PdNi [R3̄m, No. 166]
functional: TPSS
density of states within about 0.2 eV of the Fermi level: 1.331 states/eV per atom
mean Fermi velocity: 3.120 10⁵ m/s
spin polarisation near the Fermi level: -74.97 %
largest spin moment on one atom: 0.822 μB

Rb₂Sn₂O₅ [P4/mmm, No. 123], -2.4% uniaxial strain parallel to [100]
functional: SevenNet-0 (machine-learned potential)
energy relative to the unstrained cell: 1.834 meV/atom
uniaxial stress, positive in tension: -1.446 GPa

In2AlAs3 [P3m1]
functional: PET-OMat-S (machine-learned potential)
volume: 28 Å³ per atom

wurtzite GaAs [P63mc], +1.2% uniaxial strain along [0001]
functional: MS2
computed smallest direct gap: 0.723 eV
lab value: unstrained GaAs (cubic, F-43m): band gap = 1.42 eV (direct)

W3SiC4 [P-43m]
functional: LDA
density of states within about 0.2 eV of the Fermi level: 0.514 states/eV per atom

CaF2-type CoSi₂
functional: PBE
bulk modulus: 179 GPa
lab value: CoSi2 (Fm-3m): bulk modulus = 158 GPa (298 K, 660 Å film on Si(100), from fitted C11 and C12, Brillouin scattering)

MgP2SnS6, sheet, -0.8% biaxial strain in its plane
functional: GLLB-SC
electron effective mass: 0.65 electron masses

PdNiSi₂ [Pmc2₁, No. 26]
functional: PBEsol
remark: doubtful: it includes the strain energy of another functional's geometry
formation energy: -0.6 eV per atom

Ba2InNbO6 [P4/mmm]
functional: SevenNet-l3i5 (machine-learned potential)
remark: without LO-TO splitting
highest zone-center phonon: 712 cm⁻¹

GeSi₅ [P3m1, No. 156], +1.5% (0001) biaxial strain
functional: Tersoff (force field)
volume: 21 Å³ per atom

ZrNbN2 [P4/mmm], +1% biaxial strain in the (001) plane
functional: PBE
volume: 12 Å³ per atom

NbC [P63mc], at 10 GPa
functional: PET-OMat-S (machine-learned potential)
volume: 12 Å³ per atom
lab value: NbC (Fm-3m) at ambient pressure: volume = 11.16 Å³/atom (diffraction)

LaYCu2Sb4 [P4mm]
functional: LDA
volume: 23 Å³ per atom

NbMnCoAl [F-43m], -1% biaxial strain in the (001) plane
functional: PBEsol0
remark: doubtful: the step to a band edge, which was taken from another method's bands, may not hold here
computed smallest direct gap: 1.827 eV

In₄Te₂SeS [P3m1, No. 156], (0001) in-plane biaxial strain of -1.5%, no out-of-plane cell relaxation
functional: CHGNet 0.3.0+D3(BJ) (machine-learned potential)
remark: doubtful: it relaxed to a cell whose proportions differ from the given one's by over 8%
energy relative to the unstrained cell: 1.788 meV/atom
mean in-plane stress, positive in tension: -0.586 GPa

Hf3SiO8 [Cmmm]
functional: PBE
computed band gap: 1.8 eV

CdPtCl₆ [R3̄m, No. 166]
functional: rev-vdW-DF2
formation energy: -0.8 eV per atom

BP [P6̄m2, No. 187]
functional: r2SCAN
computed band gap: 0.0 eV
lab value: BP (F-43m): band gap = 2.0 eV (300 K)

ZrCrN₂ [P6̄m2, No. 187]
functional: revPBE
remark: not the ground state
magnetic moment: 0.7 μB per atom

W₂MoO₉ [Cmmm, No. 65], +3% uniaxial strain parallel to [001]
functional: PBE
remark: doubtful: the gap is so narrow that the bands may be inverted
hole mass (harmonic mean over directions): 1.835 m_e

HfSiO₄ [Cmmm, No. 65]
functional: revPBE
volume: 11 Å³ per atom
lab value: HfSiO4 (I41/amd): volume = 10.73 Å³/atom (diffraction)

CaTiB4C4 [P4/m], -1% biaxial strain in the (001) plane
functional: PBEsol
strain normal to the (001) plane: 0.145 %

wurtzite AlN, +2.4% uniaxial strain parallel to [0001]
functional: PBE+D3(BJ)
energy relative to the unstrained cell: 6.122 meV/atom
uniaxial stress, positive in tension: 7.904 GPa

W₂ZrS₃Se₃, free-standing 2D crystal
functional: vdW-DF
remark: doubtful
electron affinity: 5.5 eV

NbWO₅ [Amm2, No. 38]
functional: PBE
formation energy: -2.4 eV per atom

Sr₂HfZrO₆ [P4/mmm, No. 123]
functional: SevenNet-0 (machine-learned potential)
formation energy: -3.3 eV per atom

Au₇Zn [P2/m, No. 10]
functional: MACE-MPA-0 (machine-learned potential)
lowest optical phonon at the zone centre (negative if imaginary): 20.56 cm⁻¹

FePt₃ [P4/mmm, No. 123], +0.8% uniaxial strain parallel to [001]
functional: SevenNet-0 (machine-learned potential)
volume: 15 Å³ per atom
lab value: unstrained FePt3 (Pm-3m): volume = 14.42 Å³/atom (diffraction)

ordered BaI₀.₂₅Cl₁.₇₅ [Pm, No. 6]
functional: PBE
computed band gap: 4.1 eV

HfNbTi₂O₈ [Cm, No. 8], (001) in-plane biaxial strain of +1.5%, no out-of-plane cell relaxation
functional: PBEsol
mean distance to the nearest neighbour: 1.915 Å
shortest distance from O to its first shell of neighbours: 1.796 Å
longest distance from O to its first shell of neighbours: 2.297 Å

SrCaZr2O6 [Imm2]
functional: r2SCAN
volume: 14 Å³ per atom

ordered Sn₀.₅Si₀.₅Pb₂ [P3m1, No. 156], under 3 GPa pressure
functional: optB88-vdW
volume: 36 Å³ per atom